Calculated properties

compound	space group	case	theory	remark	result	observed
intermetallic NaGa₄	I4/mmm	-	PBEsol	-	resistivity from phonons at 300 K (in the basal plane) 10.05 μΩ cm; resistivity from phonons at 300 K (along c) 43.16 μΩ cm; electron-phonon coupling constant λ 0.381; electrons' mean free path at 300 K 13.60 nm	-
scandium indium telluride ScInTe₃	P2₁/m	-	PET-MAD-S 1.6+D3(BJ) (machine-learned potential)	-	energy of formation -0.95 eV/atom	-
tetragonal perovskite lead titanate	-	+4.5% (110) biaxial strain, out-of-plane dimension fixed	MACE-MPA-0 (machine-learned potential)	doubtful: it relaxed to a cell whose proportions differ from the given one's by over 8%	energy relative to the unstrained cell 30.58 meV/atom; mean in-plane stress, positive in tension 6.784 GPa	-
intermetallic TiPdCuGa	F4̄3m	-	r2SCAN	without LO-TO splitting	top optical phonon 230 cm-1	-
IrOI2	Immm	-	rVV10	-	volume 25.3 Å³/atom	-
tantalum vanadium carbide TaV₂C₃	P6̄m2	-	SevenNet-l3i5 (machine-learned potential)	-	volume 9.9 Å³/atom	-
barium vanadium nickel antimonide BaVNiSb₂	I4̄m2	-	r2SCAN	-	lowest optical phonon at the zone centre (negative if imaginary) 76.00 cm⁻¹	-
alpha-zinc diphosphide	-	-2.25% axial strain in the [001] direction	r2SCAN	-	mean transverse strain 0.626 %	-
cubic barium calcium tungstate	-	-	QSGW	-	theoretical smallest direct gap 5.480 eV	Ba2CaWO6 (I4/m): band gap = 3.6 eV (powder, diffuse reflectance)
intermetallic YNi₃Cu₂	P6/mmm	-	LDA	-	volume 13.0 Å³/atom	-
potassium cadmium phosphide KCdP	P6₃/mmc	-	LDA	-	volume 25.6 Å³/atom	-
cesium lithium aluminum chloride Cs₂LiAlCl₆	P3̄m1	-	r2SCAN	without LO-TO splitting	top optical phonon 421 cm-1	-